DFT results

Task: estimate the optB88-vdW result for rhombohedral magnesium hafnium carbide (MgHf$_2$C) (space group R3m, rhombohedral).
Answer: electronic DOS in a window of about ±0.2 eV centered on the Fermi energy 0.637 states/eV per atom, average v$_F$ 3.183 10⁵ m/s and energy relative to the P63/mmc phase 7.87 meV atom⁻¹

Task: estimate the WC result for cubic aluminum germanide (Al$_3$Ge) (space group Pm-3m, cubic) (remark: doubtful).
Answer: average v$_F$ 9.925 10⁵ m/s

Q: What does DFT (r2SCAN) give for orthorhombic LaYMn$_2$Fe$_2$P$_4$ (space group C222, orthorhombic)?
A: The cell volume per atom is 14.9 Å³/atom.

Task: estimate the PET-OMAD-S (machine-learned potential) result for trigonal Ta$_3$V$_3$CN$_2$ (space group P3m1, trigonal).
Answer: cell volume per atom 11.9 Å³/atom

Q: What does DFT (PBEsol) give for monoclinic Ca$_6$Se$_3$O$_2$ (space group C2/m, monoclinic) (+1% biaxial (001) strain at constant perpendicular cell length)?
A: The softest optical mode frequency at q = 0 (negative if unstable) is 47.06 cm-1.

Q: What does hybrid DFT (HSE06) give for Mg3Al2Se6 (space group R3)?
A: The cell volume per atom is 26.6 Å³/atom.

Q: What does TPSSh give for trigonal calcium nitride (Ca$_3$N$_2$) (space group P-3m1, trigonal) (-2.4% biaxial strain parallel to (10-10))?
A: The calculated min. direct gap is 2.609 eV, the total energy per atom referenced to zero strain is 2.729 meV atom⁻¹ and the mean in-plane normal stress in the tension-positive convention is -0.949 GPa.
Experiment gives unstrained Ca3N2 (α, anti-bixbyite, Ia-3) a band gap of 1.55 eV.

Task: estimate the mTASK result for tetragonal Ag$_2$InBSe$_4$ (space group I-4, tetragonal).
Answer: average electron effective mass 0.15 m_0

Q: What does DFT (r2SCAN) give for monoclinic Zr$_2$CoNi intermetallic (space group P2$_1$/m, monoclinic) (pressurized to 4 GPa)?
A: The cell length a is 5.180 Å, the unit cell dimension b is 4.009 Å, the unit-cell parameter c is 6.416 Å, the mass per unit volume is 7.863 g/cm^3, the mean nearest-neighbor separation is 2.607 Å and the smallest first-neighbour distance of zirconium is 2.595 Å.

Q: What does DFT (r2SCAN) give for In5Ga2P5As2 (space group R3m) (+1.5% biaxial strain in the (0001) plane, other dimensions held)?
A: The total energy per atom referenced to zero strain is 5.593 meV atom⁻¹ and the mean in-plane normal stress in the tension-positive convention is 2.316 GPa.

Task: estimate the MACE-MPA-0 (machine-learned potential) result for orthorhombic Bi$_2$SiO$_5$ (space group Cmc2$_1$, orthorhombic) (-1.5% biaxial (100) strain at constant perpendicular cell length).
Answer: total energy per atom referenced to zero strain 3.633 meV atom⁻¹ and mean in-plane normal stress in the tension-positive convention -2.767 GPa

Task: estimate the optB88-vdW result for Sr4Se3Te (space group I4/mmm) (remark: doubtful: it includes the strain energy of another functional's geometry).
Answer: E$_{form}$ -2.07 eV per atom

Task: estimate the hybrid DFT (HSE06) result for trigonal Sc$_2$AgGa$_3$ intermetallic (space group P3m1, trigonal).
Answer: electronic DOS in a window of about ±0.2 eV centered on the Fermi energy 0.207 states/eV per atom

Q: What does r2SCAN+D3(BJ) give for tetragonal Ti$_4$Ta$_4$Se$_3$S (space group I4mm, tetragonal)?
A: The cell length a is 4.706 Å, the unit-cell parameter c is 19.33 Å, the mass per unit volume is 9.187 g/cm^3 and the mean nearest-neighbor separation is 2.597 Å.

Q: What does Stillinger-Weber (force field) give for trigonal Cd$_3$Zn$_3$S$_2$Te$_4$ (space group P3m1, trigonal)?
A: The cell volume per atom is 27.8 Å³/atom.

Task: estimate the HSEsol result for orthorhombic palladium antimonide (PdSb$_2$) (space group Pnnm, orthorhombic).
Answer: cell volume per atom 22.9 Å³/atom
When PdSb2 (Pa-3) is measured, the volume is 22.45 Å³/atom (diffraction).

Q: What does DFT (r2SCAN) give for cubic strontium gold antimonide (Sr$_2$AuSb) (space group Fm-3m, cubic) (remark: without LO-TO splitting)?
A: The ω$_{max}$(Γ) is 119 cm-1.

Q: What does SevenNet-0 (machine-learned potential) give for GdGa3O6 (space group C2/m)?
A: The Debye temperature derived from elastic moduli is 423.2 K.

Task: estimate the hybrid DFT (HSE06) result for CuCdAlS3 (space group Cm).
Answer: calculated energy gap 1.93 eV

Task: estimate the hybrid DFT (HSE06) result for tetragonal lanthanum silver tungsten oxide (LaAgW$_2$O$_8$) (space group I-4, tetragonal).
Answer: mass per unit volume 7.204 g/cm^3, mean nearest-neighbor separation 1.905 Å, cell length a 5.419 Å, unit-cell parameter c 11.65 Å and mean W–neighbor distance (4 nearest neighbors) 1.779 Å

Task: estimate the SevenNet-l3i5 (machine-learned potential) result for monoclinic lead cadmium selenide (PbCd$_5$Se$_6$) (space group C2/m, monoclinic).
Answer: softest optical mode frequency at q = 0 (negative if unstable) 33.30 cm-1

Q: What does HISS give for cubic Pd$_7$Ni intermetallic (space group Fm-3m, cubic)?
A: The calculated energy gap is 0.00 eV.

Task: estimate the DFT-LDA result for cubic W$_3$In intermetallic (space group Pm-3n, cubic).
Answer: electronic DOS in a window of about ±0.2 eV centered on the Fermi energy 0.426 states/eV per atom

Task: estimate the r2SCAN+D4 result for CsC (space group P-62m) (remark: without LO-TO splitting).
Answer: ω$_{max}$(Γ) 1876 cm-1